rhombohedral CsClF₆ (R-3m), +2% uniaxial deformation along [11-20] / r2SCAN / static εr 7.7
tetragonal Mn₃Pt (P4mm) / LDA (remark: not the ground state) / V/N 11.4 A^3/atom [measured: Mn3Pt (Pm-3m): volume 14.08 Å³/atom (diffraction)]
TiWCoCu (Pmmm), +2% uniaxial strain along [001], other dimensions held / MACE-MPA-0 (machine-learned potential) / strain energy per atom 4.710 meV atom⁻¹ / uniaxial stress (tension positive) 5.487 GPa
rhombohedral Cd₂Mg₃S₂Te₃ (R3m) / PBE0 / calculated minimum vertical band gap 2.161 eV
trigonal MgCdSSe (P3m1), ε_biax = -1% in the (0001) plane / DD-PBE0 / calculated minimum vertical band gap 2.537 eV
tetragonal HfTaMn₂ (P4/mmm) / optB86b-vdW / total magnetic moment per atom 0.09 μ_B/atom
trigonal HfZrSnC (P-3m1) / r²SCAN+SOC / V/N 17.7 A^3/atom
Ga5Al2As4Sb3 (R3m) / HSE06 / calculated minimum vertical band gap 0.291 eV